{"formula": "Cu2BiGaO4", "sg": "P-3m1", "xc": "MACE-MPA-0 (machine-learned potential)", "G_VRH [GPa]": 21.54, "aggregate Young's modulus Y (VRH) [GPa]": 60.38, "C11 [GPa]": 111.9, "C12 [GPa]": 81.88, "C13 [GPa]": 80.94, "C33 [GPa]": 271.9}
{"formula": "SrNbO₃", "sg": "Pm3̄m, No. 221", "case": "constrained to the SrFeO₃ lattice", "xc": "PET-OMat-S (machine-learned potential)", "G_VRH [GPa]": 90.49, "aggregate Young's modulus Y (VRH) [GPa]": 247.7, "C11 [GPa]": 591.3, "C12 [GPa]": 174.8, "C44 [GPa]": 47.75, "VRH Poisson's ratio": 0.368}
{"formula": "Sc2InN3", "sg": "I4/mmm", "xc": "PBEsol", "G_VRH [GPa]": 131.9, "aggregate Young's modulus Y (VRH) [GPa]": 324.2, "C11 [GPa]": 398.7, "C12 [GPa]": 85.63, "C13 [GPa]": 122.6}
{"formula": "InGa₆P₂Sb₅", "sg": "R3m, No. 160", "xc": "SevenNet-l3i5 (machine-learned potential)", "G_VRH [GPa]": 19.68, "aggregate Young's modulus Y (VRH) [GPa]": 51.18, "C11 [GPa]": 70.16, "C12 [GPa]": 29.45, "C13 [GPa]": 26.19, "C33 [GPa]": 81.28}
{"formula": "LuNbO₄", "sg": "P2₁, No. 4", "xc": "SevenNet-l3i5 (machine-learned potential)", "G_VRH [GPa]": 77.45, "aggregate Young's modulus Y (VRH) [GPa]": 202.6, "VRH Poisson's ratio": 0.308, "isotropic aggregate VP [km s⁻¹]": 6.035, "polycrystalline transverse sound velocity [km s⁻¹]": 3.180, "θD^el [K]": 462.5}
{"formula": "Ca₄PNbS₈", "sg": "C2/m, No. 12", "xc": "PBE", "G_VRH [GPa]": 26.21, "aggregate Young's modulus Y (VRH) [GPa]": 67.72}
{"formula": "MoP", "sg": "I41md", "xc": "PET-OMAD-S (machine-learned potential)", "remark": "doubtful: differences from other cells or methods may come from unequal k-meshes, smearings or other settings", "G_VRH [GPa]": 89.91, "aggregate Young's modulus Y (VRH) [GPa]": 237.4, "C11 [GPa]": 331.5, "C12 [GPa]": 197.9, "C13 [GPa]": 162.6, "C33 [GPa]": 287.2}
{"formula": "W₃Ni", "sg": "Pm3̄m, No. 221", "xc": "PBEsol", "remark": "doubtful", "G_VRH [GPa]": 90.28, "aggregate Young's modulus Y (VRH) [GPa]": 245.9, "C11 [GPa]": 345.8, "C12 [GPa]": 272.8, "VRH Poisson's ratio": 0.362, "isotropic aggregate VP [km s⁻¹]": 4.875}
{"formula": "ZrS₂", "sg": "P3̄m1, No. 164", "xc": "vdW-DF-C09", "G_VRH [GPa]": 31.56, "aggregate Young's modulus Y (VRH) [GPa]": 76.57, "C11 [GPa]": 143.2, "C12 [GPa]": 29.25, "C13 [GPa]": 12.51}
{"formula": "AgInCl₄", "sg": "C2/m, No. 12", "xc": "PET-OMAD-S+D3(BJ) (machine-learned potential)", "G_VRH [GPa]": 10.57, "aggregate Young's modulus Y (VRH) [GPa]": 27.54, "VRH Poisson's ratio": 0.303}
{"formula": "fcc Au", "xc": "MACE-MPA-0 (machine-learned potential)", "G_VRH [GPa]": 19.48, "aggregate Young's modulus Y (VRH) [GPa]": 55.75, "C11 [GPa]": 151.0, "C12 [GPa]": 127.2, "C44 [GPa]": 27.16, "VRH Poisson's ratio": 0.431, "observed": "shear modulus 27 GPa (polycrystal, pure, annealed), Young's modulus 82.7 GPa (298 K), C11 186 GPa (single crystal, 298 K, adiabatic), C12 157 GPa (single crystal, 298 K, adiabatic), C44 42 GPa (fcc, 298 K), Poisson's ratio 0.42 (fcc)"}
{"formula": "CSi5", "sg": "I-4m2", "xc": "PBEsol", "G_VRH [GPa]": 69.26, "aggregate Young's modulus Y (VRH) [GPa]": 172.9, "C11 [GPa]": 197.3, "C12 [GPa]": 63.44, "C13 [GPa]": 77.29, "C33 [GPa]": 200.1}
{"formula": "NbZrVN₃", "sg": "Fmm2, No. 42", "xc": "MACE-MPA-0 (machine-learned potential)", "G_VRH [GPa]": 96.67, "aggregate Young's modulus Y (VRH) [GPa]": 259.6, "highest Γ-point phonon frequency of the simulation cell [cm-1]": 614.3, "VRH Poisson's ratio": 0.343, "isotropic aggregate VP [km s⁻¹]": 7.587, "polycrystalline transverse sound velocity [km s⁻¹]": 3.711}
{"formula": "FeCoNiPt", "sg": "P4/mmm, No. 123", "xc": "EAM (force field)", "G_VRH [GPa]": 49.35, "aggregate Young's modulus Y (VRH) [GPa]": 135.5, "C11 [GPa]": 250.9, "C12 [GPa]": 140.5, "C13 [GPa]": 170.2, "C33 [GPa]": 174.0}
{"formula": "ordered InSb₀.₇₅P₀.₂₅", "sg": "P4̄3m, No. 215", "xc": "PBEsol", "G_VRH [GPa]": 22.39, "aggregate Young's modulus Y (VRH) [GPa]": 58.04, "C11 [GPa]": 68.32, "C12 [GPa]": 37.01, "C44 [GPa]": 28.46, "VRH Poisson's ratio": 0.296}
{"formula": "Ta₂NbWRu₄", "sg": "P4mm, No. 99", "xc": "PET-MAD-S 1.6 (machine-learned potential)", "G_VRH [GPa]": 46.81, "aggregate Young's modulus Y (VRH) [GPa]": 130.8, "C11 [GPa]": 340.5, "C12 [GPa]": 118.0, "C13 [GPa]": 177.7, "C33 [GPa]": 285.0}
{"formula": "WSiC₂", "sg": "R3m, No. 160", "xc": "PET-OMat-S (machine-learned potential)", "G_VRH [GPa]": 78.91, "aggregate Young's modulus Y (VRH) [GPa]": 211.1, "C11 [GPa]": 336.8, "C12 [GPa]": 166.8, "C13 [GPa]": 121.0, "C33 [GPa]": 460.8}
{"formula": "cubic diamond (C)", "xc": "CHGNet 0.3.0 (machine-learned potential)", "G_VRH [GPa]": 245.6, "aggregate Young's modulus Y (VRH) [GPa]": 586.1, "C11 [GPa]": 555.1, "C12 [GPa]": 200.1, "C44 [GPa]": 305.3, "VRH Poisson's ratio": 0.193, "observed": "shear modulus 535 GPa (diamond, Voigt-Reuss-Hill average), Young's modulus 1200 GPa (diamond, natural diamond), C11 1078 GPa (diamond, resonant ultrasound spectroscopy), C12 124.5 GPa (diamond, 300 K), C44 576 GPa (diamond, single crystal, 298 K, adiabatic), Poisson's ratio 0.0704 (cubic, 298 K, quasi-isotropic)"}
{"formula": "ordered ZnTe₀.₇₅Se₀.₂₅", "sg": "P4̄3m, No. 215", "xc": "PET-OMAD-S (machine-learned potential)", "G_VRH [GPa]": 23.96, "aggregate Young's modulus Y (VRH) [GPa]": 62.20, "C11 [GPa]": 71.78, "C12 [GPa]": 41.15, "C44 [GPa]": 32.34, "VRH Poisson's ratio": 0.298}
{"formula": "beta-Co", "xc": "CHGNet 0.3.0 (machine-learned potential)", "G_VRH [GPa]": 45.79, "aggregate Young's modulus Y (VRH) [GPa]": 122.0, "C11 [GPa]": 146.1, "C12 [GPa]": 108.2, "C44 [GPa]": 81.48, "VRH Poisson's ratio": 0.332, "observed": "Young's modulus 199.7 GPa (β (fcc), 298 K), C11 225 GPa (298 K), C12 160 GPa (298 K), C44 92 GPa (298 K), Poisson's ratio 0.337 (β (fcc), 298 K); Co (P63/mmc): shear modulus 80 GPa (298 K)"}
{"formula": "SrGeS₃", "sg": "R32, No. 155", "xc": "MACE-MPA-0 (machine-learned potential)", "G_VRH [GPa]": 7.46, "aggregate Young's modulus Y (VRH) [GPa]": 21.37, "C11 [GPa]": 65.12, "C12 [GPa]": 61.09, "C13 [GPa]": 38.98, "C33 [GPa]": 67.16}
{"formula": "NbSe₂F", "sg": "P2₁2₁2₁, No. 19", "xc": "SevenNet-l3i5 (machine-learned potential)", "G_VRH [GPa]": 6.09, "aggregate Young's modulus Y (VRH) [GPa]": 14.78, "energy per atom referenced to the Amm2 structure [meV per atom]": -83.68, "VRH Poisson's ratio": 0.213, "isotropic aggregate VP [km s⁻¹]": 2.025, "polycrystalline transverse sound velocity [km s⁻¹]": 1.223}
{"formula": "Ge₂Si", "sg": "C2/m, No. 12", "xc": "PET-OMAD-S (machine-learned potential)", "G_VRH [GPa]": 43.51, "aggregate Young's modulus Y (VRH) [GPa]": 108.4, "VRH Poisson's ratio": 0.245, "empirical Vickers hardness estimate [GPa]": 6.570, "isotropic aggregate VP [km s⁻¹]": 5.402, "polycrystalline transverse sound velocity [km s⁻¹]": 3.138}
{"formula": "IrPdGe₂", "sg": "P2₁, No. 4", "xc": "PET-OMat-S (machine-learned potential)", "G_VRH [GPa]": 36.90, "aggregate Young's modulus Y (VRH) [GPa]": 102.3, "VRH Poisson's ratio": 0.387, "isotropic aggregate VP [km s⁻¹]": 4.099, "polycrystalline transverse sound velocity [km s⁻¹]": 1.761, "θD^el [K]": 237.7}